DFT results

Q: What does PBE give for anatase TiO2 (remark: doubtful: it includes the strain energy of another functional's geometry)?
A: The formation energy per atom is -3.05 eV atom⁻¹.
Experimentally, TiO2 (I41/amd) has a formation enthalpy of -939.7 kJ/mol, or -3.246 eV/atom (anatase, 298 K).

Task: estimate the vdW-DF-cx result for cubic Mo3TiN4 in No. 221.
Answer: formation energy per atom -0.71 eV atom⁻¹

Q: What does LDA give for tetragonal CaZnO2 in No. 141 (remark: doubtful: it includes the strain energy of another functional's geometry)?
A: The formation energy per atom is -2.42 eV atom⁻¹.

Task: estimate the PET-OMAD-S (machine-learned potential) result for monoclinic Ta3NbP4 in No. 5.
Answer: formation energy per atom -1.05 eV atom⁻¹

Q: What does r2SCAN give for B2 RhAl in No. 221?
A: The formation energy per atom is -1.17 eV atom⁻¹.
In experiments on it, the formation enthalpy is -212.7 kJ/mol, or -1.102 eV/atom (powder, direct synthesis calorimetry).

Q: What does PET-OMat-S (machine-learned potential) give for tetragonal CoNiSi2 in No. 123?
A: The formation energy per atom is -0.35 eV atom⁻¹.

Task: estimate the LDA result for trigonal Al3P2As in No. 156.
Answer: formation energy per atom -0.55 eV atom⁻¹

Q: What does PET-OMAD-S (machine-learned potential) give for hexagonal MoAl5 in No. 182?
A: The formation energy per atom is -0.23 eV atom⁻¹.

Task: estimate the PET-OMAD-S (machine-learned potential) result for hexagonal LiIr in No. 187.
Answer: formation energy per atom -0.18 eV atom⁻¹

Task: estimate the PBE result for cubic Li8ICl7 in No. 225 (remark: doubtful: it includes the strain energy of another functional's geometry).
Answer: formation energy per atom -1.78 eV atom⁻¹

Task: estimate the PET-OMAD-S (machine-learned potential) result for orthorhombic W2RuPt in No. 25.
Answer: formation energy per atom -0.13 eV atom⁻¹

Task: estimate the PET-MAD-S 1.6 (machine-learned potential) result for tetragonal CdPbSe2 in No. 115.
Answer: formation energy per atom -0.56 eV atom⁻¹

Q: What does PBEsol give for rhombohedral NaNGeO in No. 160?
A: The formation energy per atom is -0.22 eV atom⁻¹.

Q: What does PBEsol give for cuprostibite (Cu2Sb)?
A: The formation energy per atom is 0.00 eV atom⁻¹.
Experiment gives it a formation enthalpy of -2.74 kcal/mol (298 K).

Task: estimate the LDA result for rhombohedral Al2PSb in No. 166.
Answer: formation energy per atom -0.18 eV atom⁻¹

Task: estimate the r2SCAN result for tetragonal HfZrGeSi in No. 123.
Answer: formation energy per atom -0.72 eV atom⁻¹

Task: estimate the PBE+D3(BJ) result for cubic CaZn3O4 in No. 215.
Answer: formation energy per atom -1.93 eV atom⁻¹

Q: What does r2SCAN give for tetragonal ZrWTi2C4 in No. 119?
A: The formation energy per atom is -0.77 eV atom⁻¹.

Q: What does r2SCAN give for rhombohedral Y2HfB6 in No. 166 (remark: doubtful: it includes the strain energy of another functional's geometry)?
A: The formation energy per atom is -0.74 eV atom⁻¹.

Task: estimate the PBEsol result for tetragonal WTaCuAl5 in No. 123.
Answer: formation energy per atom -0.15 eV atom⁻¹

Q: What does PW91 give for trigonal ScGaAlN3 in No. 156 (remark: doubtful: it includes the strain energy of another functional's geometry)?
A: The formation energy per atom is -1.01 eV atom⁻¹.

Q: What does LAK give for rhombohedral PtNiSi4 in No. 166 (remark: doubtful: it includes the strain energy of another functional's geometry)?
A: The formation energy per atom is -0.22 eV atom⁻¹.

Q: What does PBEsol give for cubic Sn2SiO4 in No. 227?
A: The formation energy per atom is -1.70 eV atom⁻¹.

Q: What does PET-MAD-S 1.6 (machine-learned potential) give for trigonal CaMg2Sb2 in No. 164?
A: The formation energy per atom is -0.90 eV atom⁻¹.